First-principles data

alpha-tungsten monocarbide (compare: elements) was studied in RPBE, where its V0 (RPBE) equals 10.64 Å³/atom and its RPBE enthalpy of formation ΔHf at 0 K equals -0.102 eV per atom. As measured, WC (P-6m2) has a volume of 10.38 Å³/atom (diffraction) and a formation enthalpy of -38 kJ/mol (298 K).
Within RPBE, orthorhombic Ca4Ag3Zn (Pmm2, #25) (compare: elements) is found to have a V0 (RPBE) of 28.59 Å³/atom and a RPBE enthalpy of formation ΔHf at 0 K of -0.314 eV per atom.
orthorhombic scandium digermanide (Cmcm, #63) (compare: mixture) was studied in RPBE, where its V0 (RPBE) equals 19.16 Å³/atom and its RPBE enthalpy of formation ΔHf at 0 K equals -0.525 eV per atom.
Within RPBE, titanium mononitride (compare: elements) is found to have a V0 (RPBE) of 9.76 Å³/atom and a RPBE enthalpy of formation ΔHf at 0 K of -1.522 eV per atom. Measurements on it find a volume of 9.51 Å³/atom (diffraction) and a formation enthalpy of -80.5 kcal/mol (face-centred cubic).
Within RPBE, Ta5Re3 (P4/mmm) (compare: elements) is found to have a V0 (RPBE) of 17.08 Å³/atom and a RPBE enthalpy of formation ΔHf at 0 K of -0.372 eV per atom.
Within RPBE, orthorhombic molybdenum boron carbide (Cmcm, #63) (compare: mixture) is found to have a V0 (RPBE) of 10.55 Å³/atom and a RPBE enthalpy of formation ΔHf at 0 K of -0.245 eV per atom.
tetragonal ZrMoN (P4/nmm, #129) (compare: mixture) was studied in RPBE, where its V0 (RPBE) equals 13.76 Å³/atom and its RPBE enthalpy of formation ΔHf at 0 K equals -1.012 eV per atom.
tetragonal Hf3Ir (I-42m, #121) (compare: mixture) was studied in RPBE, where its V0 (RPBE) equals 20.81 Å³/atom, its RPBE enthalpy of formation ΔHf at 0 K equals -0.528 eV per atom and its highest RPBE on-site magnetic moment equals 0.00 μB.
Within RPBE, SrAg5 (P6/mmm) (compare: elements) is found to have a V0 (RPBE) of 23.43 Å³/atom and a RPBE enthalpy of formation ΔHf at 0 K of -0.200 eV per atom. Experiment gives it a volume of 21.29 Å³/atom (diffraction).
Within RPBE, cubic TaGe (P2_13, #198) (compare: mixture) is found to have a V0 (RPBE) of 17.25 Å³/atom and a RPBE enthalpy of formation ΔHf at 0 K of -0.271 eV per atom.
orthorhombic Ce4Ni3Pt (Pmm2, #25) (compare: mixture) was studied in RPBE, where its V0 (RPBE) equals 22.20 Å³/atom, its RPBE enthalpy of formation ΔHf at 0 K equals -0.518 eV per atom and its highest RPBE on-site magnetic moment equals 0.56 μB.
Within RPBE, Mg4RhAg3 (P4/mmm) (compare: elements) is found to have a V0 (RPBE) of 18.32 Å³/atom and a RPBE enthalpy of formation ΔHf at 0 K of -0.306 eV per atom.
Within RPBE, monoclinic Sr2Ag2Sn (C2/c, #15) (compare: mixture) is found to have a V0 (RPBE) of 29.92 Å³/atom and a RPBE enthalpy of formation ΔHf at 0 K of -0.436 eV per atom.
orthorhombic copper germanium telluride (Imm2, #44) (compare: mixture) was studied in RPBE, where its V0 (RPBE) equals 28.75 Å³/atom and its RPBE enthalpy of formation ΔHf at 0 K equals -0.103 eV per atom. As measured, Cu2GeTe3 (phase not stated) has a formation enthalpy of -92 kJ/mol (298 K, EMF).
Within RPBE, orthorhombic ScTi15N8 (Imm2, #44) (compare: mixture) is found to have a V0 (RPBE) of 12.84 Å³/atom and a RPBE enthalpy of formation ΔHf at 0 K of -1.170 eV per atom.
TiW3 (Fm-3m) (compare: mixture) was studied in RPBE, where its V0 (RPBE) equals 16.23 Å³/atom and its RPBE enthalpy of formation ΔHf at 0 K equals -0.049 eV per atom.